[revTPSS] MgCoNi [Imma]: formation energy from the elements = 0.0 eV atom⁻¹
[DFT (r2SCAN)] Zr2ZnN [Cmcm]: formation energy from the elements = -1.2 eV atom⁻¹
[r2SCAN+rVV10] ScGeTe3 [P21/m]: formation energy from the elements = -0.7 eV atom⁻¹
[DFT (r2SCAN)] D023 hafnium trialuminide: formation energy from the elements = -0.4 eV atom⁻¹ [measured: formation enthalpy = -148 kJ/mol (give or take 0.021, at 300 K, by direct drop calorimetry)]
[DFT (r2SCAN)] CuCrF6 [R-3]: formation energy from the elements = -2.4 eV atom⁻¹
[r2SCAN+rVV10] NiIn4Sn4 [Cmmm]: formation energy from the elements = 0.0 eV atom⁻¹
[DFT (r2SCAN)] ZrNb2C2 [Immm]: formation energy from the elements = -0.7 eV atom⁻¹
[r2SCAN+rVV10] BiScSe2 [R-3m]: formation energy from the elements = -1.2 eV atom⁻¹